Relaxed structures from a DFT study of K on Al's site in AlAs (F-43m)

They can include metastable forms and reference structures, such as a clean host or a free molecule. Learned potentials proposed many of the starting structures, and made any amorphous part.

A periodic cell (Al26As27K, charge -2), relaxed in r2SCAN:
54
Lattice="-8.5181 0 8.5181 0 8.5181 8.5181 -8.5181 8.5181 0" pbc="T T T"
Al -5.678 2.893 2.798
Al -2.878 0.048 2.86
As -4.242 4.32 4.216
As -7.101 7.122 4.206
As -9.916 10.005 4.215
Al -2.817 2.895 5.649
Al -8.518 8.547 5.629
Al -5.691 0.035 5.673
Al -5.689 5.706 5.656
As -7.097 4.264 7.07
As -9.934 7.125 7.054
As -4.237 7.115 7.067
As -12.772 9.997 7.058
As -7.083 9.964 7.064
As -9.901 12.853 7.052
Al -5.758 2.773 8.524
Al -2.931 5.593 8.513
Al -8.503 5.699 8.486
Al -5.649 8.541 8.495
Al -11.359 8.555 8.47
Al -8.506 11.402 8.48
K -8.834 16.331 8.919
As -9.927 4.287 9.902
As -12.784 7.146 9.893
As -7.069 7.122 9.918
As -15.652 9.95 9.903
As -9.921 9.968 9.902
As -4.245 9.999 9.903
As -12.857 12.672 9.882
As -7.085 12.853 9.882
As -10.632 14.954 10.606
Al -8.444 2.853 11.283
Al -11.328 5.742 11.302
Al -14.228 8.612 11.287
Al -8.491 8.551 11.341
Al -14.136 14.206 11.342
Al -11.371 11.353 11.355
Al -8.55 14.094 11.445
As -15.6 12.787 12.72
As -9.92 7.141 12.759
As -12.773 9.911 12.763
As -7.083 9.993 12.754
As -12.815 15.712 12.806
As -9.909 12.661 12.862
Al -8.423 5.723 14.136
Al -14.167 11.382 14.15
Al -11.362 14.203 14.135
Al -11.301 8.604 14.218
Al -8.552 11.266 14.277
As -15.491 15.573 15.462
As -12.737 12.777 15.592
As -9.908 9.905 15.667
Al -11.299 11.35 16.948
Al -14.161 14.24 16.918
